Computed values

Compound  Symmetry  Case  experiment  Theory  Remark  Result
h-iron(II,III) oxide  Cmcm  -  Fe3O4 (inverse spinel, Fd-3m): density 5.2 g/cm³  r2SCAN  not the ground state  lattice constant a 2.869 Å; lattice constant b 9.676 Å; lattice constant c 9.855 Å; density 5.622 g/cm³; mean distance to the nearest neighbour 2.027 Å; shortest distance from Fe to its first shell of neighbours 1.990 Å
CoIrPt4Al8  C2/m  -0.8% biaxial strain in the (010) plane  -  r2SCAN  -  lattice constant a 13.75 Å; lattice constant b 4.223 Å; lattice constant c 7.208 Å; density 10.05 g/cm³; mean distance to the nearest neighbour 2.508 Å; shortest distance from Co to its first shell of neighbours 2.541 Å
Al₄CoNi₂Pt  I4mm  -  -  PBEsol  -  lattice constant a 4.034 Å; lattice constant c 12.11 Å; density 8.080 g/cm³; mean distance to the nearest neighbour 2.482 Å
CrMoO₆V₂  R3  -  -  PBEsol  -  lattice constant a 4.729 Å; lattice constant c 14.80 Å; density 6.009 g/cm³; mean distance to the nearest neighbour 1.945 Å
FeGa₅Os₄  P4/mmm  +0.8% biaxial strain parallel to (110)  -  PBEsol  -  lattice constant a 3.002 Å; lattice constant c 14.94 Å; density 14.37 g/cm³; mean distance to the nearest neighbour 2.574 Å; shortest distance from Fe to its first shell of neighbours 2.518 Å; longest distance from Fe to its first shell of neighbours 2.543 Å
PbCdSnTe3  P3m1  -  -  r2SCAN  -  lattice constant a 4.485 Å; lattice constant c 10.92 Å; density 7.166 g/cm³; mean distance to the nearest neighbour 3.132 Å; shortest distance from Pb to its first shell of neighbours 3.233 Å; longest distance from Pb to its first shell of neighbours 3.268 Å
Pd₃Sc₂Y  P4/mmm  +1.6% biaxial strain parallel to (001)  -  r2SCAN  -  lattice constant a 3.397 Å; lattice constant c 10.10 Å; density 7.098 g/cm³; mean distance to the nearest neighbour 2.888 Å; shortest distance from Pd to its first shell of neighbours 2.840 Å; longest distance from Pd to its first shell of neighbours 3.397 Å
carbon dioxide  R3̄c  -  CO2 (solid, Pa-3): density 1.54 g/cm³ (194.7 K, initial density of shock-experiment sample)  HSE06+D3  -  lattice constant a 10.06 Å; lattice constant c 12.41 Å; density 1.613 g/cm³; mean distance to the nearest neighbour 1.162 Å
Bi₈Se₃  R3̄m  -  -  r2SCAN+rVV10  -  lattice constant a 4.372 Å; lattice constant c 64.72 Å; density 8.875 g/cm³; mean distance to the nearest neighbour 2.994 Å
TaNb10  C2/m  +1% biaxial strain in the (001) plane  -  r2SCAN  -  lattice constant a 16.98 Å; lattice constant b 3.329 Å; lattice constant c 7.250 Å; density 9.274 g/cm³; mean distance to the nearest neighbour 2.827 Å; shortest distance from Nb to its first shell of neighbours 2.818 Å
C₇H₁₆F₃NO₃S  P1̄  external pressure of 0.5 GPa  C7H16F3NO3S (P-1): a = 7.907, b = 8.817, c = 8.921 Å (single crystal, 173 K, single-crystal X-ray diffraction, on the paper's own axes)  HSE06+D3  -  lattice constant a 7.584 Å; lattice constant b 8.456 Å; lattice constant c 8.688 Å; density 1.500 g/cm³; mean distance to the nearest neighbour 1.160 Å; shortest distance from S to its first shell of neighbours 1.427 Å
Ruddlesden-Popper Ba₂O₄Zr  I4/mmm  -  a = 4.205, c = 13.587 Å (diffraction)  HSE06  -  lattice constant a 4.187 Å; lattice constant c 13.42 Å; density 6.069 g/cm³; mean distance to the nearest neighbour 2.249 Å
Ga₃Rh₄Zr  R3̄m  -  -  r2SCAN  -  lattice constant a 4.359 Å; lattice constant c 21.25 Å; density 10.14 g/cm³; mean distance to the nearest neighbour 2.585 Å; shortest distance from Zr to its first shell of neighbours 2.723 Å; longest distance from Zr to its first shell of neighbours 3.063 Å
BaCoZn3  Pm-3m  -  -  PBEsol  -  lattice constant a 4.683 Å; density 6.344 g/cm³; mean distance to the nearest neighbour 2.536 Å
CuInSi2O6  R3  +0.5% biaxial strain in the (0001) plane  -  HSE06  -  lattice constant a 4.820 Å; lattice constant c 14.59 Å; density 5.608 g/cm³; mean distance to the nearest neighbour 1.832 Å; shortest distance from Si to its first shell of neighbours 1.772 Å; longest distance from Si to its first shell of neighbours 1.823 Å
Sn4Ge2Se3Te3  P2/m  at 2 GPa  -  r2SCAN  -  lattice constant a 7.285 Å; lattice constant b 4.233 Å; lattice constant c 10.44 Å; density 6.395 g/cm³; mean distance to the nearest neighbour 2.939 Å; shortest distance from Te to its first shell of neighbours 2.947 Å
Se₈TiZr₃  Cmmm  -  -  HSE06  -  lattice constant a 8.981 Å; lattice constant b 9.036 Å; lattice constant c 7.540 Å; density 5.174 g/cm³; mean distance to the nearest neighbour 2.570 Å
Ga₇N₂P₅  I4̄m2  +2.25% uniaxial deformation along [001]  -  r2SCAN  -  lattice constant a 3.658 Å; lattice constant c 36.73 Å; density 4.534 g/cm³; mean distance to the nearest neighbour 2.222 Å; shortest distance from N to its first shell of neighbours 2.089 Å; longest distance from N to its first shell of neighbours 2.089 Å
S₃SeSn₂  C2/m  -  -  r2SCAN+D3(BJ)  -  lattice constant a 16.14 Å; lattice constant b 3.704 Å; lattice constant c 12.43 Å; density 4.728 g/cm³; mean distance to the nearest neighbour 2.581 Å; β of the conventional cell 128.7 °
Pb₅S₃SnTe₃  P3m1  -2.4% uniaxial deformation along [0001]  -  HSE06  -  lattice constant a 4.425 Å; lattice constant c 21.00 Å; density 7.619 g/cm³; mean distance to the nearest neighbour 3.074 Å; shortest distance from Sn to its first shell of neighbours 2.945 Å; longest distance from Sn to its first shell of neighbours 3.150 Å
CuAuSn8  C222  -0.8% biaxial strain in the (010) plane  -  r2SCAN  -  lattice constant a 6.357 Å; lattice constant b 12.09 Å; lattice constant c 6.383 Å; density 8.193 g/cm³; mean distance to the nearest neighbour 2.791 Å; shortest distance from Au to its first shell of neighbours 2.882 Å
strontium iron tungstate  Fm3̄m  in the ferromagnetic phase  -  PBEsol  doubtful  lattice constant a 7.775 Å
BaCuMg  P4/nmm  +2% biaxial strain parallel to (001)  -  r2SCAN  -  lattice constant a 4.441 Å; lattice constant c 9.231 Å; density 4.107 g/cm³; mean distance to the nearest neighbour 2.970 Å; shortest distance from Mg to its first shell of neighbours 2.745 Å; longest distance from Mg to its first shell of neighbours 3.140 Å
AgCuGeHgSe₄  Ama2  +1.2% uniaxial deformation along [100]  -  r2SCAN  -  lattice constant a 8.749 Å; lattice constant b 8.260 Å; lattice constant c 11.14 Å; density 6.274 g/cm³; mean distance to the nearest neighbour 2.446 Å; shortest distance from Hg to its first shell of neighbours 2.576 Å
zirconium digermanide  P6₂22  -  -  r2SCAN  -  lattice constant a 5.147 Å; lattice constant c 7.089 Å; density 7.243 g/cm³; mean distance to the nearest neighbour 2.785 Å; shortest distance from Zr to another atom 2.798 Å
Ag₄Cl₅Cu  R3m  +2.4% biaxial strain parallel to (0001)  -  HSE06  -  lattice constant a 4.222 Å; lattice constant c 51.29 Å; density 4.231 g/cm³; mean distance to the nearest neighbour 2.545 Å; shortest distance from Cl to its first shell of neighbours 2.354 Å; longest distance from Cl to its first shell of neighbours 2.616 Å
Co₉FePt₂  P3m1  +2% biaxial strain parallel to (112̄0)  -  PBEsol  -  lattice constant a 2.593 Å; lattice constant c 24.79 Å; density 11.43 g/cm³; mean distance to the nearest neighbour 2.461 Å; shortest distance from Fe to its first shell of neighbours 2.510 Å; longest distance from Fe to its first shell of neighbours 2.702 Å
CdRhCl6  R-3  -  -  r2SCAN  -  lattice constant a 6.122 Å; lattice constant c 16.61 Å; density 3.954 g/cm³; mean distance to the nearest neighbour 2.366 Å
BiFe₂Pd₉  I4/mmm  external pressure of 10 GPa  -  PBEsol  not the ground state  lattice constant a 5.451 Å; lattice constant c 23.02 Å; density 12.41 g/cm³; mean distance to the nearest neighbour 2.681 Å; shortest distance from Bi to its first shell of neighbours 2.726 Å; longest distance from Bi to its first shell of neighbours 2.772 Å
Sc₃Y₄  I4/mmm  -  -  PBEsol  -  lattice constant a 3.419 Å; lattice constant c 33.11 Å; density 4.209 g/cm³; mean distance to the nearest neighbour 3.312 Å
Cu₄NbTi₄W₃  P1̄  external pressure of 2.5 GPa  -  r2SCAN  -  lattice constant a 6.299 Å; lattice constant b 6.301 Å; lattice constant c 9.363 Å; density 10.34 g/cm³; mean distance to the nearest neighbour 2.627 Å; shortest distance from Nb to its first shell of neighbours 2.710 Å
molybdenum oxydibromide  C2/m  external pressure of 4 GPa  -  r2SCAN+rVV10  -  lattice constant a 12.95 Å; lattice constant b 3.746 Å; lattice constant c 6.732 Å; density 5.743 g/cm³; mean distance to the nearest neighbour 2.215 Å; shortest distance from O to its first shell of neighbours 1.873 Å